First-principles data

compound & space group & case & functional & highest energy above the Pourbaix hull per Mn atom at pH 0 for potentials from 1.23 to 1.8 V [eV] \\
\hline
trigonal BiMnTaO6 & P312 & pH: 0 & derived from a Pourbaix diagram (r2SCAN, with tabulated energies of ions and oxides) & 0.97 \\
ilmenite-type manganese metastannate & R-3 & - & derived from a Pourbaix diagram (r2SCAN+rVV10, with tabulated energies of ions and oxides) & 2.90 \\